Static dielectric constant: calculated and measured

CePO4 (P21/c)
- lab: 7.98 (monazite, natural mineral)
- lab: 11.6 (ceramic, microwave frequency)
- calculated, r²SCAN+U and HSE06: 12.2

Sr2ZnGe2O7 (P-421m)
- lab: 8.51 (polycrystal, microwave dielectric measurement)
- calculated, r²SCAN: 9.21

cubic BaZrO3 (Pm-3m)
- lab: 43 (perovskite, 298 K)
- lab: 39
- calculated, PBEsol: 74.13
- calculated, LDA: 59.55
- calculated, HSE06: 55.1

Ca3Al3NbSi2O14 (P321)
- lab: 13.28 (single crystal, in the basal plane, resonance method)
- lab: 17.7 (single crystal, along c, resonance method)
- calculated, PBEsol: 18.33
- calculated, r²SCAN: 15

rock-salt KBr
- lab: 4.52 (4.2 K)
- lab: 4.8 (298 K, at 2 MHz)
- lab: 4.9
- lab: 4.78 (298 K, at 2 MHz)
- calculated, PBEsol: 5.296
- calculated, r²SCAN: 4.811
- calculated, LDA: 4.84

chopinite Mg3(PO4)2 (P21/c)
- lab: 5.9 (polycrystal, 96.51% dense, dielectric measurement at 1 MHz)
- calculated, r²SCAN: 5.92

pyrochlore Sm2Zr2O7
- lab: 20.5 (ceramic)
- calculated, r²SCAN: 35.8
- calculated, r²SCANh: 33.4

scheelite-type PbWO4
- lab: 21.4 (ceramic, microwave frequency)
- calculated, PBEsol: 21.93
- calculated, PBE0: 31.1
- calculated, PBE: 30.6

columbite-type NiNb2O6
- lab: 22.6 (ceramic, at microwave frequencies)
- lab: 21 (ceramic, at 6.5 GHz)
- calculated, PBEsol+U: 23.9
- calculated, r²SCAN+U, with HSE06's ε∞: 23

catangasite (Ca3Ga3TaSi2O14)
- lab: 17.2 (langasite type, single crystal, along a, 290 K)
- lab: 21.8 (along c, impedance)
- calculated, r²SCAN+D3: 24
- calculated, r²SCAN: 23.7
- calculated, PBE0: 26.4

Ba2ZnSi2O7 (C2/c)
- lab: 7.5 (ceramic, microwave frequency)
- lab: 8.09 (polycrystal, microwave measurement at 12.5 GHz)
- lab: 7 (polycrystal, microwave measurement)
- calculated, LDA: 9.2
- calculated, HSE06: 9.52
- calculated, PBEsol: 9.81

hexagonal LaCl3
- lab: 8.02 (hexagonal, single crystal, in the basal plane, 82 K, IR reststrahlen reflection fit)
- lab: 9.66 (hexagonal, single crystal, along c, 293 K, IR reststrahlen reflection fit)
- lab: 8.45 (hexagonal, single crystal, in the basal plane, 293 K, IR reststrahlen reflection fit)
- calculated, PBEsol: 9.125
- calculated, r²SCAN+rVV10: 8.7
- calculated, PBE: 10.17

orthorhombic V2O5 (Pmmn)
- lab: 14
- lab: 13.84
- lab: 13.8
- calculated, r²SCAN+D3(BJ): 17.48
- calculated, PBEsol: 17.29
- calculated, r²SCAN: 16.6

GdFeO3-type LaTiO3
- lab: 20 (in the basal plane, dielectric spectroscopy)
- calculated, PBEsol+U: 23.7

BaCl2 (Pnma)
- lab: 11.4 (293 K, anhydrous, at 60 MHz)
- lab: 9.81 (298 K)
- calculated, LDA: 9.227
- calculated, PBEsol: 10.45
- calculated, r²SCAN: 9.75

CdCl2-type CdBr2 (R-3m)
- lab: 8.6 (293 K, at 500 kHz)
- calculated, r²SCAN+D4: 7.4
- calculated, r²SCAN and r²SCAN+rVV10: 7.4
- calculated, r²SCAN+rVV10: 7.4